Calculated properties

LaSbO4 [Pbcn], (010) surface, 12.9 Å film by PBE0@PBE → calculated band gap E_g 5.17 eV
BaSeO3 [No. 11], (010) surface, 5.6-Å-thick slab by HSE06@PBE → calculated band gap E_g 5.82 eV
Sn2GeC3N8 [Pm] by LAK → calculated band gap E_g 1.10 eV
In5P4As [Imm2] by RPBE → calculated band gap E_g 0.47 eV
SnGe7Se5Te3 [No. 6] by HSE06@PBE → calculated band gap E_g 0.80 eV
MgYLu [No. 5] by RPBE → calculated band gap E_g 0.00 eV
MnFeP2 [No. 31] by PBE → calculated band gap E_g 0.00 eV
Pb3S2Se [No. 71] by PBEsol → calculated band gap E_g 0.16 eV
TiSnSSe3 [Cm], sheet, 1 layer by LDA → calculated band gap E_g 0.00 eV
alpha-PtO2 [No. 186], two-dimensional (2D) nanosheet, 2L by HSE06@PBE → calculated band gap E_g 3.04 eV [experimental value: PtO2 (P-3m1): band gap 1.3 eV (film, optical)]
InAlPSb [No. 160] by revPBE → calculated band gap E_g 0.00 eV
ferroelectric LiTaO3 by HSE06+D3(BJ) → calculated band gap E_g 5.38 eV [experimental value: band gap 4.7 eV]
Mg3S2Te [No. 157] by PBE+D3(BJ) → calculated band gap E_g 2.21 eV
PdAg3 [I4/mmm] by PBE → calculated band gap E_g 0.00 eV
AlB3N3P [No. 8], (010) surface, 7.0-Å-thick slab by HSE06@PBE → calculated band gap E_g 2.13 eV
SnPt2Se6 [No. 12] by r²SCAN+rVV10 → calculated band gap E_g 0.00 eV
cubic ZnIn2S4 [No. 227] by rSCAN → calculated band gap E_g 1.69 eV [experimental value: band gap 2.4 eV (spinel, 80 K, photoluminescence and resonant Raman)]
chalcopyrite-type LiPN2, (110) surface, 9.7-Å-thick slab by HSE06@PBE → calculated band gap E_g 4.41 eV
ZrPdSn [F-43m] by r²SCANh → calculated band gap E_g 0.95 eV
La2PN [No. 123] by LDA → calculated band gap E_g 0.00 eV
1T-HfS2, two-dimensional (2D) nanosheet, 2L by PBE0@PBE → calculated band gap E_g 2.70 eV [experimental value: bulk HfS2 (P-3m1): band gap 1.96 eV]
xenotime YPO4 by HSE06 → calculated band gap E_g 7.96 eV [experimental value: band gap 8.1 eV]
Sn2SeTe [No. 11] by HSE06@PBE → calculated band gap E_g 0.85 eV
Rb2S, slab model of the (111) surface, thickness of about 9 Å, with substitution of the outermost Rb by Cs by WC (remark: doubtful) → calculated band gap E_g 2.26 eV